Computed values

According to DFT (PBEsol), W2IrCu (Pmm2) has a volume of 14.2 Å³ per atom.

At the PET-OMAD-S (machine-learned potential) level, BAlSb2 (R3m) shows an elastic constant C44 of 33.25 GPa, a Poisson's ratio (Hill average) of 0.265, a Vickers hardness (empirical estimate) of 5.485 GPa, a longitudinal speed of sound in a polycrystal of 4.746 km/s, a transverse speed of sound in a polycrystal of 2.683 km/s and an elastic Debye temperature of 311.8 K.

According to DFT (PBEsol), gamma-MgAgSb (at 6 GPa) (remark: without LO-TO splitting) has a top optical phonon of 213 cm⁻¹.

According to PET-MAD-S 1.6+D3(BJ) (machine-learned potential), rocksalt SrTe (Fm-3m) (-1% uniaxial strain along [001]) has a mean lattice thermal conductivity at 300 K of 11.14 W/(m K), a lattice thermal conductivity across the c axis at 300 K of 10.57 W/(m K), a lattice thermal conductivity along the c axis at 300 K of 12.29 W/(m K) and a mean lattice thermal conductivity at 300 K with a single isotope of each element of 11.51 W/(m K).

When AlAs (zinc blende, F-43m) is measured, the highest zone-centre phonon is 363 cm⁻¹ (Raman). According to PET-OMAD-S (machine-learned potential), wurtzite AlAs (P63mc) (remark: without LO-TO splitting) has a top optical phonon of 355 cm⁻¹.

According to vdW-DF-C09, hcp Re (P63/mmc) (remark: without LO-TO splitting) has a top optical phonon of 116 cm⁻¹.

At the DFT (PBEsol) level, NbP (P-6m2) shows a density of states within about 0.2 eV of the Fermi level of 0.253 states/eV per atom, a mean Fermi velocity of 3.195 10⁵ m/s, a Drude plasma energy (mean over directions) of 2.274 eV, a Drude plasma energy (in the basal plane) of 1.999 eV, a Drude plasma energy (along c) of 2.742 eV and a resistivity times mean free path, ρλ (mean over directions) of 38.99 10⁻¹⁶ Ω m².

According to DFT (PBE), infinite-layer CaCuO2 (at 10 GPa) has a density of states within about 0.2 eV of the Fermi level of 0.170 states/eV per atom and a mean Fermi velocity of 6.784 10⁵ m/s.

At the DFT-LDA level, AgLi (I41/amd) (on the lattice of AgAl) shows a lowest optical phonon at the zone centre (negative if imaginary) of 111.8 cm⁻¹.

According to DFT-LDA, YScGaN3 (P3m1) has a mean electron mass of 0.35 electron masses.

According to PET-MAD-S 1.6+D3(BJ) (machine-learned potential), ZnGeN2 (R-3m) has a lowest optical phonon at the zone centre (negative if imaginary) of 108.2 cm⁻¹.

According to r2SCAN meta-GGA, Li3Cu (Pm-3m) (remark: without LO-TO splitting) has a top optical phonon of 429 cm⁻¹.

Experiment gives TiAl (phase not stated) a resistivity of 48.5 μΩ cm (fused sample). According to r2SCAN meta-GGA, γ-TiAl (P4/mmm) has a resistivity from phonons at 300 K (in the basal plane) of 14.52 μΩ cm, a resistivity from phonons at 300 K (along c) of 26.70 μΩ cm, an electron-phonon coupling constant λ of 0.384 and an electrons' mean free path at 300 K of 6.123 nm.

According to optB86b-vdW, B1 ScS (+0.8% uniaxial strain along [001]) has a density of states within about 0.2 eV of the Fermi level of 0.516 states/eV per atom, a mean Fermi velocity of 7.345 10⁵ m/s, a Drude plasma energy (mean over directions) of 6.730 eV, a Drude plasma energy (in the basal plane) of 6.752 eV, a Drude plasma energy (along c) of 6.687 eV and a resistivity times mean free path, ρλ (mean over directions) of 8.452 10⁻¹⁶ Ω m².

As measured, unstrained VB2 (P6/mmm) has a resistivity of 23 μΩ cm (298 K). According to DFT (PBEsol), AlB2-type VB2 (P6/mmm) (-0.75% uniaxial strain along [11-20]) has a resistivity at 300 K of 7.6 μΩ cm.

At the r2SCAN meta-GGA level, epsilon-ZrH2 (I4/mmm) (-1.2% uniaxial strain along [100]) shows an electron-phonon coupling constant λ of 0.227 and an electrons' mean free path at 300 K of 12.98 nm.